How well do first-principles methods describe antiperovskite Sr3NSb (Pm-3m)?

Lattice constant a: calculated: DFT-PBE 5.215 Å; DFT-PBEsol 5.131 Å; DFT (r2SCAN) 5.195 Å | measured: 5.173 Å (Guinier powder XRD)
Band gap: calculated: GW (G₀W₀@PBE) 0.51 eV; mBJ 0.77 eV; DFT (r2SCAN) 0.54 eV; GW (G₀W₀@r2SCAN) 1.17 eV; r2SCAN0 1.93 eV; DFT-PBE 0.29 eV; HSE12s 0.96 eV; rSCAN 0.51 eV; PBE+D3(BJ) 0.32 eV; r2SCAN+rVV10 0.51 eV; hybrid DFT (HSE06) 0.95 eV; HSE06@PBE 1.15 eV; PBE0 1.63 eV; PW91 0.22 eV | measured: 1.15 eV (optical gap, at an unstated temperature, by diffuse reflectance, on a powder)